monoclinic Mo<sub>3</sub>TiS<sub>7</sub>Te [No. 6]; r2SCAN+D3(BJ); Ti-site bond length averaged over the 6 nearest neighbours 2.426 Å
hexagonal scandium oxide [No. 194]; r²SCAN; bulk modulus B<sub>0</sub> 176 GPa; vs experiment: Sc2O3 (Ia-3): bulk modulus 188 GPa (isothermal)
rhombohedral SnGe<sub>3</sub>Pb<sub>6</sub> [No. 160]; vdW-DF3-opt2 (remark: doubtful: it includes the strain energy of another functional's geometry); ΔH<sub>f</sub> 0.30 eV atom⁻¹
tetragonal NbNiGe [No. 129]; MACE-MPA-0 (machine-learned potential); elastic stiffness c44 75.26 GPa; Poisson's ratio ν<sub>H</sub> in the Hill approximation 0.336
rhombohedral Y<sub>3</sub>VCo<sub>8</sub> [No. 160]; PBEsol (remark: doubtful); ΔH<sub>f</sub> -0.11 eV atom⁻¹
cubic MnFe<sub>7</sub> [No. 225]; r²SCAN; mass per unit volume 7.425 g/cm^3; mean nearest-neighbor separation 2.602 Å; lattice constant a 7.361 Å; Mn-site bond length averaged over the 12 nearest neighbours 2.602 Å
B2 NiMn [Pm-3m], -1% uniaxial strain along [001]; v2-sregTM; magnetization M 2.23 μB/atom
tetragonal Ni<sub>3</sub>Co<sub>4</sub> [No. 139]; MACE-MPA-0 (machine-learned potential); frequency of the lowest Γ-point optical mode (negative values denote imaginary frequencies) 135.0 cm^-1
triclinic C<sub>2</sub>H<sub>8</sub>Cl<sub>2</sub>N<sub>4</sub>O<sub>2</sub>Zn [No. 2]; MACE-MPA-0+D3(BJ) (machine-learned potential); V/N 11.5 Å^3/atom
triclinic C<sub>23</sub>H<sub>11</sub>F<sub>5</sub>Se<sub>2</sub>S<sub>2</sub> [No. 2]; rVV10 (remark: without LO-TO splitting); highest-frequency Γ mode without LO–TO splitting 3177 cm^-1
TiAl3-type Pd<sub>3</sub>In [No. 139], (001) biaxial strain, ε<sub>∥</sub> = -3%, ε<sub>⊥</sub> = 0; PBEsol; computed band-gap energy 0.00 eV
monoclinic Ir<sub>5</sub>Ge<sub>2</sub>Si<sub>3</sub> [No. 10], at a pressure of 4.5 GPa; PET-OMat-S (machine-learned potential); V/N 13.9 Å^3/atom
cubic BaAgAlH<sub>6</sub> [No. 216]; PET-MAD-S 1.6 (machine-learned potential); elastic stiffness c11 41.64 GPa; elastic stiffness c12 49.44 GPa; elastic stiffness c44 21.29 GPa
tetragonal Cu<sub>2</sub>CdSnTe<sub>4</sub> [No. 82]; PBEsol (remark: doubtful: it relaxed to a cell whose proportions differ from the given one's by over 8%); ΔE vs. I-42m order 2.312 meV per atom
hexagonal Hf<sub>6</sub>CoSe<sub>2</sub> [No. 189]; PET-OMat-S (machine-learned potential); ΔH<sub>f</sub> -0.56 eV atom⁻¹
hexagonal NaScTe<sub>2</sub> [No. 194]; r²SCAN; bulk modulus B<sub>0</sub> 36 GPa
Nb2Mo2CN3 [P3m1], -1.2% uniaxial strain along [0001]; r²SCAN; lattice constant a 2.932 Å; c lattice constant 11.36 Å; mass per unit volume 8.474 g/cm^3; mean nearest-neighbor separation 2.179 Å; minimum distance from N to its nearest neighbors 2.147 Å; maximum distance from N to its first-shell neighbors 2.297 Å
tetragonal Hf<sub>2</sub>Ir<sub>2</sub>Zn [No. 127], lattice fixed to that of Hf<sub>2</sub>Co<sub>2</sub>Zn; PBEsol; computed band-gap energy 0.00 eV
La4PtO8 [Cmmm], at 1.5 GPa; r2SCAN+D3(BJ)-ATM; V/N 14.2 Å^3/atom
orthorhombic NbB<sub>4</sub> [No. 71]; SCAN (remark: doubtful: it includes the strain energy of another functional's geometry); ΔH<sub>f</sub> -0.04 eV atom⁻¹
tetragonal LiCaBN<sub>2</sub> [No. 119]; HSE06; mass per unit volume 1.767 g/cm^3; mean nearest-neighbor separation 1.725 Å; lattice constant a 4.244 Å; c lattice constant 8.956 Å; Ca-site bond length averaged over the 4 nearest neighbours 2.306 Å
orthorhombic Ti<sub>3</sub>TaC<sub>3</sub> [No. 63], biaxial ε<sub>∥</sub> = -1.6%, (010) plane; mBEEF; computed band-gap energy 0.00 eV
rhombohedral phosphorus [No. 166], at a pressure of 4 GPa; HSE06+D3; electron effective mass 0.26 m_0; vs experiment: P (black phosphorus, Cmce) at ambient pressure: electron mass 0.103 m_e (single crystal, cyclotron mass, field perpendicular to bc plane, 1.3-3.2 meV, cyclotron resonance)
tetragonal B<sub>2</sub>SbAs [No. 115]; rMGGAC; hole effective mass m<sub>h</sub>* harmonically averaged over directions 0.248 m_0
87R-silicon carbide [No. 160], biaxial ε<sub>∥</sub> = +1.6%, (0001) plane; PBEsol; V/N 10.6 Å^3/atom; vs experiment: unstrained SiC (R3m): volume 10.36 Å³/atom (diffraction)
ZrTi5Sn2O [Cm]; SOGGA (remark: doubtful: it includes the strain energy of another functional's geometry); ΔH<sub>f</sub> -0.96 eV atom⁻¹
Sc2AgMg [Cmcm]; PBEsol; ΔH<sub>f</sub> -0.16 eV atom⁻¹
orthorhombic Mg<sub>2</sub>AgBr<sub>5</sub> [No. 63]; PBEsol (remark: doubtful); hole effective mass m<sub>h</sub>* harmonically averaged over directions 1.386 m_0
K2ScInO4 [P-6m2], +1% biaxial strain in the (0001) plane; PBEsol; V/N 14.2 Å^3/atom
Sb2Se2Te [R-3m], -2% uniaxial strain along [11-20]; HSE06+D3; V/N 28.5 Å^3/atom; vs experiment: unstrained Sb2Se2Te (R3m): volume 28.79 Å³/atom (diffraction)
MoRh2Co [Cmcm]; MACE-MPA-0 (machine-learned potential); V/N 13.5 Å^3/atom
C16H10HgN4S4 [C2], -0.8% biaxial strain in the (001) plane; r2SCAN+D3(BJ); energy relative to the unstrained structure 0.118 meV per atom; ⟨σ<sub>∥</sub>⟩ (tension positive) -0.207 GPa